Simulation summary

GaScAl2O6 (space group R3), +1% biaxial strain in the (0001) plane
functional: GGA-PBEsol
cell parameter a: 5.028 Å
c: 13.15 Å
density: 4.577 g/cm³
avg. NN distance r$_{NN}$: 1.910 Å
smallest first-neighbour distance of aluminum: 1.876 Å
maximum first-shell Al–neighbour separation r$_{max}$: 1.993 Å

K (space group Im$\bar{3}$m, No. 229), at 4 GPa
functional: GGA-PBE
cell parameter a: 4.525 Å
density: 1.401 g/cm³
avg. NN distance r$_{NN}$: 3.919 Å
smallest first-neighbour distance of potassium: 3.919 Å
maximum first-shell K–neighbour separation r$_{max}$: 3.919 Å
volume strain ε$_V$: -37.16 %
experiment: K (bcc, Im-3m) at ambient pressure: a = 5.33 Å, density = 0.86 g/cm³

CdMgO$_4$Pb$_2$ (space group I4mm, No. 107), +0.8% biaxial strain in the (001) plane
functional: r²SCAN+rVV10
cell parameter a: 5.806 Å
c: 25.11 Å
density: 7.240 g/cm³
avg. NN distance r$_{NN}$: 2.184 Å
smallest first-neighbour distance of lead: 2.339 Å
maximum first-shell Pb–neighbour separation r$_{max}$: 2.353 Å

FeNNa (space group P6$_3$mc, No. 186)
functional: GGA-PBE
cell parameter a: 3.008 Å
c: 9.872 Å
density: 3.985 g/cm³
avg. NN distance r$_{NN}$: 2.067 Å
smallest first-neighbour distance of iron: 1.797 Å
maximum first-shell Fe–neighbour separation r$_{max}$: 1.797 Å

LiVSe2 (space group R-3m)
functional: GGA-PBEsol
cell parameter a: 3.645 Å
c: 18.72 Å
density: 4.993 g/cm³
avg. NN distance r$_{NN}$: 2.585 Å
smallest first-neighbour distance of lithium: 2.694 Å
maximum first-shell Li–neighbour separation r$_{max}$: 2.694 Å

CdSeTeZn (space group Pmm2, No. 25), -0.8% biaxial strain in the (100) plane
functional: GGA-PBE
cell parameter a: 4.369 Å
cell parameter along the b axis: 4.353 Å
c: 6.168 Å
density: 5.442 g/cm³
avg. NN distance r$_{NN}$: 2.605 Å
smallest first-neighbour distance of zinc: 2.544 Å

Cs$_2$F$_6$Ti (space group P$\bar{3}$m1, No. 164)
functional: r²SCAN
cell parameter a: 6.206 Å
c: 4.954 Å
density: 4.298 g/cm³
avg. NN distance r$_{NN}$: 2.163 Å
smallest first-neighbour distance of fluorine: 1.884 Å
maximum first-shell F–neighbour separation r$_{max}$: 1.884 Å
experiment: a = 6.15, c = 4.96 Å (hexagonal, X-ray diffraction), density = 4.1 g/cm³

CoFeMn$_2$Ti$_2$V$_2$ (space group P4mm, No. 99), +1% uniaxial strain along [001]
functional: GGA-PBEsol
cell parameter a: 4.061 Å
c: 5.826 Å
density: 7.297 g/cm³
avg. NN distance r$_{NN}$: 2.474 Å
smallest first-neighbour distance of cobalt: 2.497 Å
maximum first-shell Co–neighbour separation r$_{max}$: 3.027 Å

BaCo$_3$O$_{12}$Ru$_4$ (space group Im$\bar{3}$, No. 204)
functional: PBE+U
cell parameter a: 7.582 Å

InGaNAs (space group P3m1), -1.2% uniaxial strain along [11-20]
functional: GGA-PBEsol
cell parameter a: 3.749 Å
c: 12.48 Å
density: 6.032 g/cm³
avg. NN distance r$_{NN}$: 2.190 Å
smallest first-neighbour distance of arsenic: 2.357 Å
maximum first-shell As–neighbour separation r$_{max}$: 2.669 Å

Mg2ZnO3 (space group C2/m), -2% biaxial strain in the (001) plane
functional: GGA-PBEsol
cell parameter a: 9.731 Å
cell parameter along the b axis: 2.934 Å
c: 8.552 Å
density: 4.853 g/cm³
avg. NN distance r$_{NN}$: 2.075 Å
smallest first-neighbour distance of zinc: 2.091 Å

cubic antiperovskite AsBa$_3$N
functional: r²SCAN
cell parameter a: 5.413 Å
density: 5.245 g/cm³
avg. NN distance r$_{NN}$: 2.931 Å
smallest first-neighbour distance of arsenic: 3.827 Å
maximum first-shell As–neighbour separation r$_{max}$: 3.827 Å

In4SSeTe2 (space group No. 156)
functional: PBE+D3(BJ)
cell parameter a: 4.146 Å
c: 16.71 Å
density: 5.511 g/cm³
avg. NN distance r$_{NN}$: 2.715 Å
smallest first-neighbour distance of tellurium: 2.810 Å
maximum first-shell Te–neighbour separation r$_{max}$: 2.813 Å

InScO3 (space group P63/mmc), +0.75% biaxial strain in the (0001) plane
functional: GGA-PBEsol
cell parameter a: 3.449 Å
c: 12.43 Å
density: 5.389 g/cm³
avg. NN distance r$_{NN}$: 2.083 Å
smallest first-neighbour distance of scandium: 1.991 Å
maximum first-shell Sc–neighbour separation r$_{max}$: 2.101 Å

CNb$_6$P$_5$ (space group P2/m, No. 10), at 6 GPa
functional: GGA-PBEsol
cell parameter a: 6.050 Å
cell parameter along the b axis: 3.374 Å
c: 8.639 Å
density: 6.822 g/cm³
avg. NN distance r$_{NN}$: 2.349 Å
smallest first-neighbour distance of carbon: 2.141 Å

SSe$_3$Sn$_2$ (space group P3m1, No. 156), +2% biaxial strain in the (0001) plane
functional: PBE+D3(BJ)
cell parameter a: 3.873 Å
c: 11.63 Å
density: 5.566 g/cm³
avg. NN distance r$_{NN}$: 2.708 Å
smallest first-neighbour distance of tin: 2.650 Å
maximum first-shell Sn–neighbour separation r$_{max}$: 2.741 Å

Co$_3$Cr$_3$Ir$_2$ (space group P$\bar{6}$m2, No. 187)
functional: DFT-LDA
cell parameter a: 5.075 Å
c: 4.014 Å
density: 13.30 g/cm³
avg. NN distance r$_{NN}$: 2.460 Å
smallest first-neighbour distance of cobalt: 2.455 Å
maximum first-shell Co–neighbour separation r$_{max}$: 2.606 Å

MoSi2-type Hf2Cu (space group I4/mmm), +1.6% biaxial strain in the (001) plane
functional: r²SCAN
cell parameter a: 3.211 Å
c: 10.95 Å
density: 12.38 g/cm³
avg. NN distance r$_{NN}$: 2.840 Å
smallest first-neighbour distance of copper: 2.840 Å
maximum first-shell Cu–neighbour separation r$_{max}$: 3.211 Å
experiment: unstrained Hf2Cu (C11b, I4/mmm): a = 3.164, c = 11.153 Å

CaIn$_2$Si$_2$ (space group P4mm, No. 99)
functional: GGA-PBEsol
cell parameter a: 4.349 Å
c: 7.154 Å
density: 3.999 g/cm³
avg. NN distance r$_{NN}$: 2.774 Å

GeSb$_4$SnTe$_8$ (space group Cm, No. 8), -1% uniaxial strain along [001]
functional: GGA-PBE
cell parameter a: 13.91 Å
cell parameter along the b axis: 6.157 Å
c: 12.32 Å
density: 5.876 g/cm³
avg. NN distance r$_{NN}$: 2.883 Å
smallest first-neighbour distance of tin: 2.907 Å

AlGaN$_3$Y (space group Imm2, No. 44), +1.6% biaxial strain in the (001) plane
functional: GGA-PBEsol
cell parameter a: 3.125 Å
cell parameter along the b axis: 4.660 Å
c: 9.173 Å
density: 5.660 g/cm³
avg. NN distance r$_{NN}$: 2.099 Å
smallest first-neighbour distance of yttrium: 2.309 Å

Hf$_2$MoSi$_2$Ti (space group P2$_1$/m, No. 11), -1.2% biaxial strain in the (010) plane
functional: GGA-PBE
cell parameter a: 6.852 Å
cell parameter along the b axis: 3.615 Å
c: 8.145 Å
density: 9.167 g/cm³
avg. NN distance r$_{NN}$: 2.612 Å
smallest first-neighbour distance of hafnium: 2.720 Å

Ga$_3$InO$_6$ (space group Cm, No. 8), at 3 GPa
functional: GGA-PBEsol
cell parameter a: 11.23 Å
cell parameter along the b axis: 3.081 Å
c: 6.459 Å
density: 6.479 g/cm³
avg. NN distance r$_{NN}$: 1.915 Å
smallest first-neighbour distance of gallium: 1.805 Å

CdS$_5$Zn$_4$ (space group P3m1, No. 156), +1% biaxial strain in the (0001) plane
functional: r²SCAN
cell parameter a: 3.901 Å
c: 31.78 Å
density: 4.237 g/cm³
avg. NN distance r$_{NN}$: 2.354 Å
smallest first-neighbour distance of sulfur: 2.328 Å
maximum first-shell S–neighbour separation r$_{max}$: 2.537 Å

Cr$_4$MgNiO$_8$ (space group F$\bar{4}$3m, No. 216), +3.6% biaxial strain in the (111) plane
functional: GGA-PBEsol
cell parameter a: 8.403 Å
density: 4.704 g/cm³
avg. NN distance r$_{NN}$: 1.980 Å
smallest first-neighbour distance of oxygen: 1.946 Å
maximum first-shell O–neighbour separation r$_{max}$: 2.029 Å
strain component in the direction normal to (111): -3.247 %

AuAlSb4O12 (space group P2/m), -1.6% biaxial strain in the (010) plane
functional: GGA-PBE
cell parameter a: 4.499 Å
cell parameter along the b axis: 9.484 Å
c: 5.163 Å
density: 6.807 g/cm³
avg. NN distance r$_{NN}$: 2.021 Å
smallest first-neighbour distance of oxygen: 1.962 Å

CoO$_6$Sr$_2$W (space group P2$_1$/c, No. 14)
functional: PBE+U
cell parameter a: 5.680 Å
cell parameter along the b axis: 5.683 Å
c: 9.836 Å
conventional-cell β: 125.2 °
experiment: a = 5.613 Å (2 K, neutron powder diffraction, on the paper's own axes)

EuOs4P12 (space group Im-3)
functional: PBE+U
cell parameter a: 8.134 Å
experiment: a = 8.079 Å (filled skutterudite)

HfN$_3$TiZr (space group P3m1, No. 156)
functional: GGA-PBEsol
cell parameter a: 3.138 Å
c: 7.636 Å
density: 9.173 g/cm³
avg. NN distance r$_{NN}$: 2.191 Å
smallest first-neighbour distance of zirconium: 2.246 Å
maximum first-shell Zr–neighbour separation r$_{max}$: 2.282 Å

Nb2MoRu9 (space group P4/mmm), at 4 GPa
functional: r²SCAN
cell parameter a: 3.840 Å
c: 11.56 Å
density: 11.61 g/cm³
avg. NN distance r$_{NN}$: 2.697 Å
smallest first-neighbour distance of ruthenium: 2.682 Å
maximum first-shell Ru–neighbour separation r$_{max}$: 2.767 Å

iridarsenite (As$_2$Ir)
functional: GGA-PBEsol
cell parameter a: 6.066 Å
cell parameter along the b axis: 6.083 Å
c: 6.177 Å
density: 10.84 g/cm³
avg. NN distance r$_{NN}$: 2.441 Å
conventional-cell β: 113.2 °
experiment: a = 6.055, b = 6.072, c = 6.159 Å (powder, on the paper's own axes), density = 10.83 g/cm³ (arsenopyrite, 298 K)

Al$_3$As$_8$B$_5$ (space group Cm, No. 8), -2% biaxial strain in the (010) plane
functional: r²SCAN
cell parameter a: 12.46 Å
cell parameter along the b axis: 3.615 Å
c: 11.98 Å
density: 4.522 g/cm³
avg. NN distance r$_{NN}$: 2.044 Å
smallest first-neighbour distance of aluminum: 2.130 Å